Computed values

With Ziman's formula (on r2SCAN's electron-phonon coupling, with PBEsol's spin-orbit correction), we obtain for Sc2HfB6 [P6/mmm, hexagonal] (spin-orbit: if heavy) a d ln ρ_e-ph/dT at T = 300 K (r2SCAN, SOC-corrected where applicable) of 0.553 % per K. Calculations on γ-TeO2 [P212121] with r2SCAN yield a computed electronic band gap of 3.5 eV. In experiments on TeO2 (P41212), the band gap is 3.58 eV (powder, 295 K, diffuse reflectance). Calculations on Be3SiS5 [C2221, orthorhombic] with r2SCAN+rVV10 yield an E_f of -1.0 eV/atom. Calculations on FeIr2 [Immm] with r2SCAN yield a site magnetic moment (max.) of 3.00 Bohr magnetons, a volume magnetization μ_0M of 0.74 T, a Fermi-level spin polarization magnitude of 15 % and a ferromagnetic stabilization energy relative to the lowest competing magnetic order of 45 meV per magnetic atom.